Simulation summary

V₂MoO₅ in #9 was studied in r2SCAN+U, where its formation energy per atom equals -2.30 eV per atom. Within r2SCAN+rVV10, Sc₂SnO₅ in #2 is found to have a density of 5.16 g/cm³, a signed distance to the hull of all other phases (positive above) of 43 meV per atom and a cohesion energy of 6.40 eV per atom. YScHfSe5 in C2 was studied in r2SCAN+rVV10, where its V/N equals 26.3 Å3/atom. BiRhRuO₆ in #14 was studied in r2SCAN+rVV10, where its V/N equals 11.6 Å3/atom. NiHfSe₄ in #10 was studied in r2SCAN+rVV10, where its formation energy per atom equals -0.87 eV per atom. Ba₂Sr₂BeO₅ in #2 was studied in r2SCAN+rVV10, where its density equals 5.54 g/cm³, its signed distance to the hull of all other phases (positive above) equals 49 meV per atom and its cohesion energy equals 5.58 eV per atom. Within r2SCAN meta-GGA, Ag₂GeS₃ in #36 is found to have a V/N of 22.4 Å3/atom. Measurements on it find a volume of 22.06 Å³/atom (diffraction). Within r2SCAN+U, Co₃ZrO₅ in #7 is found to have a formation energy per atom of -2.08 eV per atom.